Computed values

1. cubic La3MgC (Pm-3m): DFT-r2SCAN cell volume per atom 29.8 Å³ per atom
2. hexagonal ZrPtSi (P-62m): DFT-r2SCAN cell volume per atom 16.4 Å³ per atom [experiment: ZrPtSi (Pnma): volume 16.17 Å³/atom (295 K, diffraction)]
3. cubic Rb2Ni2F9 (Pm-3m): r²SCAN+U cell volume per atom 16.1 Å³ per atom
4. orthorhombic MnO(SO4) (Pnma): r²SCAN+U cell volume per atom 10.8 Å³ per atom
5. tetragonal Gd6Mg2Zn (I4/mmm): DFT-PBE cell volume per atom 29.0 Å³ per atom
6. Mn8Co3Ni2Pd3 (Pm-3m): DFT-r2SCAN cell volume per atom 13.2 Å³ per atom
7. L12 Pt3Sn (Pm-3m): DFT-PBE cell volume per atom 16.7 Å³ per atom [experiment: volume 16.00 Å³/atom (diffraction)]
8. tetragonal Ba8Ni2Cd7 (I4/mmm): DFT-r2SCAN cell volume per atom 35.1 Å³ per atom
9. Ta4GaC3 (P63/mmc): DFT-r2SCAN cell volume per atom 12.7 Å³ per atom
10. KAlS2 (C2/c): DFT-PBE cell volume per atom 28.2 Å³ per atom
11. orthorhombic PaB (Cmcm): DFT-r2SCAN cell volume per atom 15.4 Å³ per atom
12. rhombohedral Ni2MnTeO6 (R3): r²SCAN+U cell volume per atom 10.9 Å³ per atom
13. tetragonal Ac3CmSb4 (I4/mmm): DFT-r2SCAN cell volume per atom 37.6 Å³ per atom
14. cubic MoSeI (F-43m): r²SCAN+D4 cell volume per atom 24.5 Å³ per atom
15. rhombohedral LiPbF3 (R-3): r²SCAN+rVV10 cell volume per atom 15.2 Å³ per atom
16. tetragonal La4Y7Mg7Cu2 (P4mm), no spin: DFT-r2SCAN cell volume per atom 27.9 Å³ per atom